Se substituting for P in Zn2PN3 [Cmc21] (1 in 6) was studied in hybrid DFT (HSE06), where its lattice constant a equals 9.354 Å, its lattice constant b equals 5.453 Å, its lattice constant c equals 5.073 Å, its mean distance from the doped site to its 4 nearest neighbours equals 1.902 Å and its change in volume per atom equals 2.899 %.
CsKZnSn intermetallic [Amm2] was studied in DFT (r2SCAN), where its lattice constant a equals 6.765 Å, its lattice constant b equals 11.58 Å and its lattice constant c equals 8.254 Å.
In₅Ga₂P₅As₂ [Imm2] was studied in DFT (r2SCAN), where its lattice constant a equals 4.112 Å, its lattice constant b equals 4.120 Å and its lattice constant c equals 41.06 Å.
Substitutional P on the N site (PN) in Hf₃GaN₂ (hafnium gallium nitride) [P6₃/mmc] (1 of 16 replaced) was studied in DFT (r2SCAN), where its lattice constant a equals 3.210 Å, its lattice constant c equals 19.32 Å, its mean distance from the doped site to its 6 nearest neighbours equals 2.420 Å and its change in volume per atom equals 2.018 %.
V₉Mo intermetallic [C2/m] was studied in DFT (r2SCAN), where its lattice constant a equals 12.37 Å, its lattice constant b equals 4.243 Å, its lattice constant c equals 5.182 Å, its density equals 6.837 g/cm³, its mean distance to the nearest neighbour equals 2.553 Å and its β of the conventional cell equals 97.95 °.
Substitutional Sn on the Zr site (SnZr) (site 1 of 4) in HfZr₄TiN₆ (hafnium zirconium titanium nitride) [P3m1] (1 of 16 replaced) was studied in DFT (r2SCAN), where its lattice constant a equals 3.206 Å, its lattice constant c equals 15.68 Å, its mean distance from the doped site to its 6 nearest neighbours equals 2.246 Å and its change in volume per atom equals 0.481 %.
WAlO₄ (tungsten aluminum oxide) [C2/m] was studied in DFT-PBEsol, where its lattice constant a equals 9.120 Å, its lattice constant b equals 5.719 Å, its lattice constant c equals 4.563 Å and its β of the conventional cell equals 92.25 °. In experiments on WAlO4 (C2/m), a = 9.069, b = 5.705, c = 4.541 Å (X-ray diffraction, on the paper's own axes).
Sr₂AgAl intermetallic [P2₁/m] was studied in DFT (r2SCAN), where its lattice constant a equals 6.157 Å, its lattice constant b equals 4.749 Å, its lattice constant c equals 9.278 Å, its density equals 3.909 g/cm³, its mean distance to the nearest neighbour equals 2.957 Å and its β of the conventional cell equals 103.8 °.
K₂Mo₂O₇ (potassium molybdenum oxide) [P1̄] was studied in hybrid DFT (HSE06), where its lattice constant a equals 7.036 Å, its lattice constant b equals 7.305 Å and its lattice constant c equals 7.652 Å.
Substitutional Se on the S site (SeS) (site 2 of 4) in ordered Hf₀.₂₅Zr₀.₇₅S₂ [P2/m] (1 of 24 replaced) was studied in r2SCAN+D3(BJ), where its lattice constant a equals 8.634 Å, its lattice constant b equals 3.667 Å, its lattice constant c equals 8.672 Å, its mean distance from the doped site to its 3 nearest neighbours equals 2.677 Å and its change in volume per atom equals 0.501 %.
RuRh₂Co₂Al₅ intermetallic [Cm] was studied in DFT (r2SCAN), where its lattice constant a equals 12.40 Å, its lattice constant b equals 4.128 Å, its lattice constant c equals 5.063 Å, its density equals 7.452 g/cm³, its mean distance to the nearest neighbour equals 2.486 Å and its β of the conventional cell equals 105.7 °.
Within DFT (r2SCAN), substitutional Pd on the Ru site (PdRu) (site 3 of 3) in Ca₂Ru₃CoB₄ (calcium ruthenium cobalt boride) [P4̄m2] (1 of 12 replaced) is found to have a lattice constant a of 3.881 Å, a lattice constant c of 9.818 Å, a mean distance from the doped site to its 4 nearest neighbours of 2.140 Å and a change in volume per atom of -0.278 %.